DFT results

Crystal & Symmetry & System & Method & Result & observed \\
\hline
Y₄InSe₃ & R-3m & spin-orbit: if heavy & phonons alone in r2SCAN, at 300 K & phonon-limited resistivity at 300 K in r2SCAN, with any correction for spin-orbit coupling 70.93 μΩ cm; mean free path of electrons at 300 K in r2SCAN, with any correction for spin-orbit coupling 3.3 nm & - \\
CdBeSe₂ & I-42d & temperature: 300 & Boltzmann equation in r2SCAN+rVV10 & mean lattice thermal conductivity in r2SCAN with dispersion forces at 300 K 7.4 W/(m K); lattice thermal conductivity in its worst direction at 300 K by the Boltzmann equation in r2SCAN 6.39 W/(m K); ratio of the best direction's lattice thermal conductivity to the worst's at 300 K by the Boltzmann equation in r2SCAN 1.24; mean width of the phonons, as a share of their frequency, at 300 K by the Boltzmann equation in r2SCAN 0.88 %; share of the lattice thermal conductivity that is tunnelling between modes at 300 K by the Boltzmann equation in r2SCAN 1.55 % & - \\
SbSeS₅ & P1 & - & r2SCAN+rVV10 with the gap of HSE06, with independent particles & highest principal refractive index at 1550 nm 2.62 & - \\
Y₄Ni₃Zn & Pmm2 & - & r2SCAN, quasi-harmonic to first order & mean linear thermal expansion at 300 K by r2SCAN 12.12 10⁻⁶/K; mean linear thermal expansion from 300 to 1000 K by r2SCAN 12.6 10⁻⁶/K; mean Grüneisen parameter at 300 K by r2SCAN 1.35; thermal pressure coefficient at 300 K by r2SCAN 2.65 MPa/K & - \\
Ti₂MoIn & P4/mmm & - & r²SCAN & formation energy -0.29 eV/atom & - \\
La₂ZnBi₄ & P-4m2 & - & r²SCAN & ratio of the second-greatest to the greatest of the three principal plasma energies 1; share of sunlight that a flat surface absorbs 47 %; transmittance of daylight through a film 10 nm thick 25 %; plasmonic quality −ε1/ε2 at 633 nm 0.00; reflectance at 633 nm 47 %; contrast of the reflectance between polarisations at 633 nm 0 points & - \\
yttrium platinum antimonide & F-43m & - & HSE06 & computed least direct gap 0.87 eV; density 9.53 g/cm³; energy above competing phases -203 meV/atom & band gap 0.16 eV (high-temperature resistivity) \\
Bi₂Fe₂In₂O₉ & Pbam & - & r2SCAN+U & net magnetic moment 0.00 μB/atom & - \\
La2N2S & C2/c & - & HSE06 & lattice thermal conductivity in its best direction at 300 K by the Boltzmann equation in HSE06 3.11 W/(m K) & - \\
LiPN2 & I-42d & - & r2SCANh & computed least direct gap 6.01 eV; density 2.97 g/cm³; energy above competing phases -215 meV/atom & - \\
Cu₅In & P-62m & - & r2SCAN with the coupling to phonons & Sommerfeld coefficient γ in r2SCAN, with any correction for spin-orbit coupling 4.87 mJ/(mol K²) & - \\
CaGa₂Te₄ & Cccm & temperature: 300 & Boltzmann equation in the hybrid HSE06 & mean lattice thermal conductivity at 300 K by the Boltzmann equation in HSE06 1.11 W/(m K); lattice thermal conductivity in its worst direction at 300 K by the Boltzmann equation in HSE06 0.74 W/(m K); ratio of the best direction's lattice thermal conductivity to the worst's at 300 K by the Boltzmann equation in HSE06 2.38; mean width of the phonons, as a share of their frequency, at 300 K by the Boltzmann equation in HSE06 3.15 %; share of the lattice thermal conductivity that is tunnelling between modes at 300 K by the Boltzmann equation in HSE06 9.70 % & - \\
CuZn₃GaS₅ & P1 & - & r²SCAN & lattice thermal conductivity along a at 300 K by the Boltzmann equation in r2SCAN 16.74 W/(m K); lattice thermal conductivity along b at 300 K by the Boltzmann equation in r2SCAN 14.90 W/(m K); lattice thermal conductivity along c at 300 K by the Boltzmann equation in r2SCAN 14.90 W/(m K); free path beyond which half of the heat is carried at 300 K by the Boltzmann equation in r2SCAN 316.4 nm; mean lattice thermal conductivity with one isotope of each element at 300 K by the Boltzmann equation in r2SCAN 15.82 W/(m K); share of the heat-carrying phonons' scattering that is by four-phonon collisions at 300 K by the Boltzmann equation in r2SCAN 13.7 % & - \\
AgPt2Se3 & P-3m1 & - & r²SCAN & lattice thermal conductivity along a at 300 K by the Boltzmann equation in r2SCAN 2.77 W/(m K); lattice thermal conductivity along b at 300 K by the Boltzmann equation in r2SCAN 2.77 W/(m K); lattice thermal conductivity along c at 300 K by the Boltzmann equation in r2SCAN 0.70 W/(m K); free path beyond which half of the heat is carried at 300 K by the Boltzmann equation in r2SCAN 15.8 nm; mean lattice thermal conductivity with one isotope of each element at 300 K by the Boltzmann equation in r2SCAN 2.13 W/(m K); share of the heat-carrying phonons' scattering that is by four-phonon collisions at 300 K by the Boltzmann equation in r2SCAN 19.1 % & - \\
Mg₃CdS₄ & Pmn2₁ & temperature: 300, grain: 20 & r²SCAN & lattice thermal conductivity along c at 300 K by the Boltzmann equation in r2SCAN 9.44 W/(m K) & - \\
In3Te4 & R-3m & - & r2SCAN, from the optical spectrum & plasma energy of the free electrons 3.20 eV & - \\